Simulation summary

When GdFeO3 (Pnma) is measured, the band gap is 2.21 eV (powder, UV-vis absorption). When orthorhombic gadolinium orthoferrite is calculated with HSE, the calculated band gap is 3.63 eV.
We ran HSE on orthorhombic SnZrO$_4$ (Pmn2$_1$, orthorhombic) and found that its calculated band gap is 3.81 eV.
Measurements on AlN (wurtzite, P63mc) find a band gap of 6.0 eV (300 K). When AlN (P4332) is calculated with r²SCAN, the calculated band gap is 0.79 eV.
Measurements on AlGa2N3 (alloy, P63mc) find a band gap of 4.09 eV (film, photoluminescence peak). When trigonal AlGa$_2$N$_3$ (P3m1, trigonal) is calculated with HSE, the calculated band gap is 3.15 eV.
We ran r²SCAN on orthorhombic WLuB$_4$ (Pbam, orthorhombic) and found that its calculated band gap is 0.28 eV.
We ran HSE06+D3 on trigonal In$_4$MgSe$_6$ (P$\bar{3}$m1, trigonal) and found that its calculated band gap is 1.32 eV.
When orthorhombic Al$_2$ZnGeN$_4$ (Pmn2$_1$, orthorhombic) is calculated with DD-RSH-CAM with spin-orbit coupling, the calculated band gap is 5.12 eV.
Experimentally, Ti2O3 (R-3c) has a band gap of 0.1 eV (corundum, earlier experiment). We ran r²SCANh on corundum-type Ti2O3 (R-3c) and found that its calculated band gap is 0.84 eV.
When tetragonal Mn$_2$LaNaAs$_2$O (P4/nmm, tetragonal) is calculated with HSE, the calculated band gap is 1.65 eV.
Experiment gives TiO2 (Pbca) a band gap of 3.2 eV (brookite, direct). We ran HSE on OI-titanium dioxide and found that its calculated band gap is 3.80 eV.
When tetragonal Zn$_4$Cu$_3$Pd (I4/mmm, tetragonal) is calculated with r²SCAN, the calculated band gap is 0.00 eV.
We ran HSE on Cs2AgIn2GaTe6 (C2/c) and found that its calculated band gap is 1.97 eV.